Simulation summary

Au1 Br2 Cs1 (C2/m, monoclinic) | DFT (PBEsol) | mean atomic volume: 54.2 Å3/atom
RbKCdTe2 (I-4m2) | DFT (PBEsol) | min. optical phonon freq. at Γ (imag. as negative): 28.01 cm^-1
eta-Mn3N2 (I4/mmm) | MS-B86bl | mean atomic volume: 10.2 Å3/atom
Hf1 N1 Sc2 Zn1 (P4/mmm, tetragonal), lattice parameters set to Sc₂TiZnN values | DFT (LDA) | calculated band gap: 0.00 eV
As6 In7 P1 (R3m, rhombohedral) | SevenNet-0+D3(BJ) (machine-learned potential) | elastic stiffness coefficient c44: 17.84 GPa | Hill-averaged Poisson ratio: 0.332 | empirically estimated Vickers hardness: 2.985 GPa | speed of sound (longitudinal, polycrystalline): 3.799 km/s | v_t (polycrystal): 1.904 km/s | Debye characteristic temperature from elastic data: 209.6 K
Si3 Sn1 (P3m1, trigonal) | HISS+SOC (remark: doubtful) | calculated band gap: 0.22 eV
As4S5 (P21/m), at 4 GPa | PET-MAD-S 1.6+D3(BJ) (machine-learned potential) | min. optical phonon freq. at Γ (imag. as negative): 35.07 cm^-1
Pb2 Se1 Te1 (P4/nmm, tetragonal), +2.4% (001) biaxial strain, out-of-plane dimension fixed | HISS | calculated smallest direct gap: 1.040 eV | average in-plane stress (tensile positive): 2.712 GPa; vs experiment: unstrained PbSe0.5Te0.5 (alloy, Fm-3m): band gap = 0.3 eV (300 K, optical gap)